Simulation summary

crystal & space group & case & functional & remark & result & measured \\
\hline
RbAuTe & Pmma, no. 51 & - & r²SCAN+rVV10 & - & modulus of elasticity in shear 9 GPa; E 24 GPa & - \\
SrLa$_{2}$Te$_{4}$(100) surface & I$\bar{4}$2d, no. 122 & alt. termination & r2SCAN & - & specific surface energy 0.5 J/m2 & - \\
trigonal Te & P3121 & - & HSE06 & - & calculated minimum vertical gap between the valence and conduction bands 0.63 eV; calculated E$_{g}$ (with SOC) 0.38 eV & band gap = 0.32 eV (300 K, direct), band gap = 0.33 eV \\
Mn$_{4}$N$_{3}$ & I4/mmm, no. 139 & - & r2SCAN & not an altermagnet & current spin polarization P (maximized over direction) 0.00 %; largest altermagnetic band splitting 0.00 eV; avg. altermagnetic splitting ΔE$_{avg}$ 0.000 eV & - \\
MgSn$_{2}$O$_{5}$ & Cmcm, no. 63 & - & r2SCAN & - & magnetization M 0.0 μB/atom & - \\
Fe$_{4}$Pt(215) surface & I4/mmm, no. 139 & - & r2SCAN & - & specific surface energy 2.4 J/m2 & - \\
ZnAl$_{2}$GeN$_{4}$ & Pmn2$_{1}$, no. 31 & - & r2SCAN & - & average volume per atom 11 A^3/atom & - \\
Ti$_{5}$Sb & Cmmm, no. 65 & - & r2SCAN & - & bulk modulus B$_{0}$ 110 GPa & - \\
CsSnSbTe$_{3}$ & P2$_{1}$/m, no. 11 & - & HSE06 & - & calculated minimum vertical gap between the valence and conduction bands 1.15 eV & - \\
NaPtPb$_{2}$ & Cmcm, no. 63 & - & the RPA on formation and cohesion (on r²SCAN's orbitals) & - & cohesive energy in the random-phase approximation 3.43 eV/atom; E$_{f}$ (RPA) -0.29 eV/atom & - \\
MnCo$_{3}$Ga$_{2}$ & Cmmm, no. 65 & - & r2SCAN & - & modulus of elasticity in shear 91 GPa; E 231 GPa & - \\
HfIrZn & Cmcm, no. 63 & - & r2SCAN & - & bulk modulus B$_{0}$ 181 GPa & - \\